Calculated properties

Compound	Space group	System	Method	Remark	Result	expt.
orthorhombic LaZr2Sn	Cmcm, #63	-	PBEsol	-	Debye temperature from elastic wave velocities 203.7 K	-
tetragonal YGa2Sb	P4/mmm, #123	tin substituting for antimony, 1 in 8	EV93	-	density of electronic states g(E) within roughly 0.4 eV on either side of the Fermi level 0.386 states/eV per atom	-
orthorhombic Pd5Ag3	Cmmm, #65	-	PET-MAD-S 1.6 (machine-learned potential)	-	bulk modulus B 140 GPa	-
Y6In5Ga	Cmmm	(100) surface, 7.8 Å film	HSEsol	doubtful: it includes the strain energy of another functional's geometry	surface energy σ 1.08 J m-2	-
β-BaV2P4O14	-	tin substituting for vanadium, 1 in 4	HSE12s	doubtful	calculated largest energy gap near the Fermi level 3.810 eV	-
rhombohedral MgTe	R-3m, #166	-	LDA	-	calculated direct gap E_g,dir 1.926 eV	MgTe (zincblende, F-43m): band gap 3.4 eV (direct, low temperature)
monoclinic Sn2BiSbSe5	Cm, #8	(010) face, 5.8 Å film	PBEsol	-	VBM depth below vacuum 4.52 eV	-
monoclinic Ag2HgSiS2Se2	C2, #5	tellurium substituting for selenium, 1 in 8	r²SCAN	-	substitution energy E_sub 0.46 eV	-
MgS	F-43m	-	PET-OMat-S (machine-learned potential)	-	bulk modulus B 55 GPa	MgS (Fm-3m): bulk modulus 78.9 GPa (powder, high-pressure equation of state)
tetragonal LiAlH4	I41/a, #88	(001) face, 7.8 Å film	HSE06	-	surface energy σ 0.13 J m-2	-
orthorhombic Nb2W2Mo	Fmm2, #42	-	HSE06	doubtful: it includes the strain energy of another functional's geometry	formation energy -0.04 eV per atom	-
rhombohedral ordered In0.25Al0.75As0.5Sb0.5	R3m, #160	(11-20) face, 10.6 Å film	optB86b-vdW	-	electron affinity 4.37 eV	-